First-principles data

GGA-PBEsol run on tetragonal scheelite BVO, neutral bismuth-on-vanadium antisite, 24-atom cell finished: mean outward relaxation of the nearest neighbours around the defect = 0.269 Å, greatest distance moved by any host atom = 0.313 Å
r²SCAN run on Al2 C4 Ta3 Ti3 (P-3m1, trigonal), tantalum-site niobium (6-fold site), 1 in 12 finished: density of states within about 0.4 eV of the Fermi energy = 0.297 states/eV per atom
r²SCAN run on C1 N3 Ta2 W2 (P3m1, trigonal), (11-20) facet, 7.3 Å film finished: work function = 4.72 eV
GGA-PBE run on zinc-blende GaP (F-43m) finished: largest normal-mode wavenumber at the simulation cell's Brillouin-zone center = 352.8 1/cm
GGA-PBEsol run on N1 Ta1 Zr1 (P4/nmm, tetragonal) finished: unit-cell edge length a = 3.079 Å, c lattice constant = 9.158 Å, crystallographic density Dx = 10.95 g/cc, nearest-neighbor distance averaged over all atoms = 2.203 Å, minimum atomic pair distance r_min = 2.182 Å
GGA-PBEsol run on Ga1 In2 Se1 Te2 (P3m1, trigonal), (11-20) facet, 8.4 Å film finished: density of states within about 0.2 eV of the Fermi energy = 0.236 states/eV per atom
PBEsol+U run on Cd2SnO4, (010) film, about 10 Å thick, with Mg for the outermost Cd finished: EA = 5.16 eV
vdW-DF-C09 run on ordered Sn0.5Ge0.5Se0.5Te0.5 (R3m, rhombohedral), (11-20) facet, 19.1 Å film finished: ionization potential = 4.69 eV
r²SCAN+D3(BJ) run on Bi1 Sb1 Se2 Te1 (R3m, rhombohedral) finished: average volume per atom = 29.7 Å^3/atom
PET-OMAD-S (machine-learned potential) run on TaNbMoWAs8 (Cm) finished: aggregate shear-wave velocity VS = 2.936 km s⁻¹, Debye temperature ΘD from the average sound velocity = 376.4 K
rev-vdW-DF2 run on S2 Se2 V1 W1 (P3m1, trigonal), sulfur-site phosphorus (next to 3 W), 1 in 8 finished: substitution energy = 1.75 eV
GGA-PBE run on Nb1 Si4 W1 (P21/m, monoclinic) finished: average volume per atom = 14.2 Å^3/atom
GGA-PBE run on ordered Hf0.5Zr0.5O2 (P21, monoclinic), (100) facet, 5.1 Å film finished: EA = 3.87 eV
GGA-PBE run on N1 Ru1 Ta1 (P4/nmm, tetragonal), neutral missing tantalum atom, 24-atom cell, from the pure elements finished: defect formation energy = 1.01 eV
PBE0@PBE run on Br1 O3 Rb1 (R3m, rhombohedral), (11-20) facet, 12.3 Å film finished: computed bandgap energy = 6.44 eV
SevenNet-l3i5+D3(BJ) (machine-learned potential) run on chalcopyrite silver gallium telluride finished: K0 = 44 GPa [measured: bulk modulus = 41.21 GPa (powder)]